crystal, space group, measured, method, remark, result
monoclinic MgZnSnIrSbO8, "P21, monoclinic", -, HSE06, -, theoretical minimum direct band gap 2.47 eV; mass per unit volume 6.99 g/cm3; energy above the convex hull of competing phases 55 meV atom⁻¹
orthorhombic RbSiF5, "P212121, orthorhombic", -, HSE06, -, theoretical minimum direct band gap 9.84 eV
tetragonal silver indium disulfide, -, "band gap = 1.9 eV (chalcopyrite), density = 4.97 g/cm³ (chalcopyrite)", PBE0, -, theoretical minimum direct band gap 2.17 eV; mass per unit volume 4.81 g/cm3; energy above the convex hull of competing phases -63 meV atom⁻¹
tetragonal BaIn2SiSe6, "I422, tetragonal", -, HSE06+D3, -, theoretical minimum direct band gap 2.83 eV; theoretical band gap including spin-orbit coupling 2.66 eV; mass per unit volume 4.95 g/cm3; energy above the convex hull of competing phases 64 meV atom⁻¹
tetragonal ReAlSi, "I4mm, tetragonal", -, r²SCAN, -, theoretical minimum direct band gap 1.08 eV
K2PbOTe, P-1, -, HSE06, -, theoretical minimum direct band gap 2.53 eV; theoretical band gap including spin-orbit coupling 2.42 eV
monoclinic GeAs2O7, "P21, monoclinic", -, HSE06, -, theoretical minimum direct band gap 4.69 eV; theoretical band gap including spin-orbit coupling 4.69 eV
orthorhombic K2MgGe, "Cmcm, orthorhombic", -, r2SCANh, -, theoretical minimum direct band gap 0.81 eV; theoretical band gap including spin-orbit coupling 0.46 eV; mass per unit volume 2.08 g/cm3; energy above the convex hull of competing phases 52 meV atom⁻¹
orthorhombic TbErBr3, "Pbam, orthorhombic", -, HSE06, 4f levels left out, theoretical minimum direct band gap 1.29 eV
orthorhombic Ba2SbN3, "Cmc21, orthorhombic", -, HSE06, -, theoretical minimum direct band gap 2.27 eV; theoretical band gap including spin-orbit coupling 2.25 eV
KZr2O2N, P63mc, -, r²SCAN, -, theoretical minimum direct band gap 0.16 eV
Sr4CaO5, C2/m, -, HSE06, -, theoretical minimum direct band gap 5.00 eV
Rb2WSe4, Pnma, -, HSE06, -, theoretical minimum direct band gap 2.14 eV; theoretical band gap including spin-orbit coupling 2.10 eV; mass per unit volume 4.47 g/cm3; energy above the convex hull of competing phases -39 meV atom⁻¹
cubic Sr3IrO6, "Ia-3, cubic", -, HSE06, -, theoretical minimum direct band gap 2.21 eV
orthorhombic SrSF, "Cmce, orthorhombic", -, HSE06, -, theoretical minimum direct band gap 3.39 eV
trigonal TaZnCN, "P3m1, trigonal", -, HSE06, -, theoretical minimum direct band gap 1.45 eV; theoretical band gap including spin-orbit coupling 0.52 eV
orthorhombic Rb2PbTe2, "Ibam, orthorhombic", -, HSE06, -, theoretical minimum direct band gap 2.03 eV; theoretical band gap including spin-orbit coupling 1.66 eV
orthorhombic W3TeSe5, "Cmc21, orthorhombic", -, HSE06, -, theoretical minimum direct band gap 1.70 eV; theoretical band gap including spin-orbit coupling 1.28 eV
monoclinic Cu2MgBeAl2Te4Se2, "P2, monoclinic", -, HSE06, -, theoretical minimum direct band gap 2.01 eV; mass per unit volume 4.79 g/cm3; energy above the convex hull of competing phases 55 meV atom⁻¹
trigonal germanium(II) sulfide, "P-3c1, trigonal", "GeS (Pnma): smallest direct gap = 1.6 eV (single crystal, room-temperature absorption)", HSE06, -, theoretical minimum direct band gap 0.89 eV
hexagonal lithium borocarbide, "P63/mmc, hexagonal", -, HSE06, -, theoretical minimum direct band gap 1.95 eV
BeGeP2, I-42d, -, r2SCANh, -, theoretical minimum direct band gap 2.00 eV; theoretical band gap including spin-orbit coupling 1.61 eV; mass per unit volume 3.43 g/cm3; energy above the convex hull of competing phases -42 meV atom⁻¹
ZnGe2I6, Cm, -, HSE06, -, theoretical minimum direct band gap 2.78 eV; theoretical band gap including spin-orbit coupling 2.56 eV
tetragonal TlAcW2O8, "I-4, tetragonal", -, HSE06, -, theoretical minimum direct band gap 4.32 eV; theoretical band gap including spin-orbit coupling 4.05 eV